Crystal & Space group & System & measured & Method & Remark & Result \\
\hline
Lu$_2$CAt$_2$ & P$\bar{3}$m1 & sheet, 1-layer & - & HSE06+D3 & - & mean nearest-neighbor separation 2.775 Å; thickness between the outermost atoms 6.948 Å; a-axis lattice constant 3.823 Å \\
Cs4HF3 & Pm-3m & O substituting for F, 1 in 12 & - & DFT-LDA & doubtful: it includes the strain energy of another functional's geometry & ΔE$_{sub}$ 4.13 eV \\
Al7As2Sb5 & Cm & neutral Al vacancy (site 7 of 7), 42-atom cell & - & HISS & - & calculated electronic gap between occupied and empty levels 0.000 eV \\
reidite (ZrSiO4) & I41/a & - & ZrSiO4 (body-centred tetragonal, I41/amd): band gap 6.5 eV (approximate) & DD-RSH-CAM & - & calculated widest band gap in the vicinity of the Fermi level 7.351 eV; calculated electronic gap between occupied and empty levels 7.351 eV \\
HfCoAs & Pnma & - & - & DFT-LDA & - & calculated E$_g$ 0.00 eV \\
SnAgPd$_2$ & C2/m & - & - & vdW-DF-C09 & doubtful: the average over energy may be far from the value at the Fermi level itself, and can even change the other way & electronic density of states near the Fermi level (within about 0.4 eV) 0.458 states/eV per atom \\
Nb$_3$Ti$_3$Zr(001) surface & P2$_1$/m & t$_{film}$ = 14.6 Å & - & r2SCAN meta-GGA & - & electronic density of states near the Fermi level (within about 0.2 eV) 1.336 states/eV per atom \\
Ni$_2$HfSi$_2$ & I4/mmm & - & - & r2SCAN+rVV10 & - & electronic density of states near the Fermi level (within about 0.4 eV) 0.528 states/eV per atom \\
Sc$_2$Te$_3$ & C2/m & Te$_{\mathrm{i}}^{0}$ defect, in the tellurium-rich limit, using a cell of 30 atoms & - & r2SCAN meta-GGA & - & ΔE$_f$ 1.89 eV \\
Y2IrIn & P4/mmm & Zn substituting for In, 1 in 8 & - & PET-MAD-S 1.6 (machine-learned potential) & - & ΔE$_{sub}$ 0.59 eV \\
Ag$_2$NaSbBr$_6$ & R3 & V$_{\mathrm{Ag}}^{0}$ defect (site 1 of 2), simulation box of 30 atoms & - & r2SCAN meta-GGA & - & average displacement of first-nearest-neighbor atoms away from the defect site 0.065 Å; largest displacement of a host atom 0.457 Å \\
SrP2 & P21/c & (001) surface, 11.9 Å film & bulk SrP2 (P21/c): band gap 1.3 eV (UV-vis spectroscopy) & HSE06 hybrid DFT & doubtful: the run may have ended in a false, metastable or unconverged electronic or spin state & calculated E$_g$ 0.00 eV \\